Computed values

compound; symmetry; system; observed; functional; remark; result
tin(IV) fluoride; I4/mmm; under biaxial strain of -1.6% in the (001) plane; -; r2SCAN+D3(BJ); -; "E(ε) − E(0) 8.215 meV/atom; average in-plane normal stress (+ tensile, − compressive) -5.745 GPa"
CaMnSnO4; Imma; +3% uniaxial strain along [100], other dimensions held; -; DFT (LDA); -; "maximum atom-resolved spin moment 4.383 Bohr magnetons; E(ε) − E(0) 8.298 meV/atom; σ (uniaxial, tension positive) 6.505 GPa"
MgVAsO₆; Cm; uniaxially strained by +0.75% along [001]; -; DFT (r2SCAN); doubtful; mh* (harmonic average over directions) 4.106 m_e
Hf₂TiN₃; I4/mmm; -; -; DFT (PBE); -; ΔEf -1.74 eV/atom
zinc-blende SnGe; -; -; -; RPBE; -; average volume per atom 30.8 Å³ per atom
TiVP2; Imm2; -; -; DFT (r2SCAN); -; net magnetization 0.20 μ_B/atom
MgInAlO4; R3m; -0.8% biaxial strain in the (0001) plane; -; DFT (PBEsol); -; "length of lattice vector a 3.259 Å; length of lattice vector c 25.35 Å; calculated density 4.917 g cm⁻³; average nearest-neighbor distance ⟨dNN⟩ 1.942 Å; minimum first-shell distance around Al 1.866 Å; longest Al bond length in the first coordination shell 1.882 Å"
YScGaN3; P3m1; +1% uniaxial strain along [11-20]; -; DFT (PBEsol); -; "length of lattice vector a 3.228 Å; length of lattice vector c 7.683 Å; calculated density 5.839 g cm⁻³; average nearest-neighbor distance ⟨dNN⟩ 2.211 Å; minimum first-shell distance around Ga 2.145 Å; longest Ga bond length in the first coordination shell 2.251 Å"
InAl₂As₂Bi; P3m1; -; -; r2SCAN+SOC; -; density of states within about 0.2 eV of the Fermi energy 0.143 states/eV per atom
2H-gallium arsenide; -; under biaxial strain of -2.4% in the (0001) plane; GaAs (P63mc): highest zone-centre phonon = 267 cm⁻¹ (nanostructure, Raman scattering at room temperature); GFN1-xTB (tight binding); without LO-TO splitting; maximum zone-center phonon frequency (no LO-TO splitting) 235 cm⁻¹
Sc₅In₂N₇; C2/m; under biaxial strain of -1.6% in the (010) plane; -; SevenNet-0 (machine-learned potential); -; "E(ε) − E(0) 6.654 meV/atom; average in-plane normal stress (+ tensile, − compressive) -5.730 GPa"
calcite-type titanium borate; -; -; a = 4.672, c = 14.949 Å (diffraction); DFT (PBEsol); -; "calculated density 3.829 g cm⁻³; average nearest-neighbor distance ⟨dNN⟩ 1.518 Å; length of lattice vector a 4.663 Å; length of lattice vector c 14.74 Å; average of the 6 shortest interatomic distances from the Ti site 2.054 Å"
W2O3S3; Cmmm; -; -; DFT (PBEsol); -; "calculated density 5.673 g cm⁻³; average nearest-neighbor distance ⟨dNN⟩ 2.063 Å; length of lattice vector a 8.471 Å; lattice constant b 9.337 Å; length of lattice vector c 3.788 Å; average of the 3 shortest interatomic distances from the W site 1.895 Å"
Ba₂WTeO₈; I-4; -; -; DFT (r2SCAN); -; me* 0.96 m_e
Ni2Al; P-3m1; +3% uniaxial strain along [11-20]; -; DFT (PBEsol); -; "density of states within about 0.2 eV of the Fermi energy 0.524 states/eV per atom; E(ε) − E(0) 1.385 meV/atom; σ (uniaxial, tension positive) 2.125 GPa"
PdTeSe; P3m1; under biaxial strain of -2% in the (11-20) plane; -; DFT (r2SCAN); -; density of states within about 0.2 eV of the Fermi energy 0.455 states/eV per atom
LiAg₃Cl₂Br₂; P4mm; -; -; DFT (PBE); -; mh* (harmonic average over directions) 0.582 m_e
PbSiGe₂; Pmm2; -; -; DFT (PBEsol); -; "Hill-averaged shear modulus GH 31.88 GPa; Hill Young's modulus EH 80.37 GPa; ν_VRH 0.261; polycrystalline longitudinal sound velocity 4.024 km/s; vt (polycrystal) 2.290 km/s; Debye temperature from elastic wave velocities 255.9 K"
Ti₂Pt₂GeSi; R3m; under biaxial strain of +1% in the (11-20) plane; -; optB88-vdW; -; mh* (harmonic average over directions) 0.701 m_e
β-silicon nitride; P6₃/m; -; -; DFT (PBEsol); -; mh* (harmonic average over directions) 1.015 m_e
rutile germania; P4₂/mnm; +1.5% strain along the [001] axis, no transverse cell relaxation; unstrained GeO2 (P42/mnm): static permittivity = 14.5 (single crystal, in the basal plane, infrared reflectance); DFT (PBEsol); doubtful; static dielectric constant 14.4
PbGeTi₂O₆; I4mm; under biaxial strain of -1% in the (001) plane; -; DFT (PBE); -; calculated minimum direct energy gap 2.607 eV
In₅AlN₆; Cm; under 10 GPa pressure; -; revPBE+D3(BJ); -; calculated minimum direct energy gap 0.420 eV
Mn2Fe2N; Cmmm; -1.5% uniaxial strain along [001]; -; DFT (LDA); -; net magnetization 1.65 μ_B/atom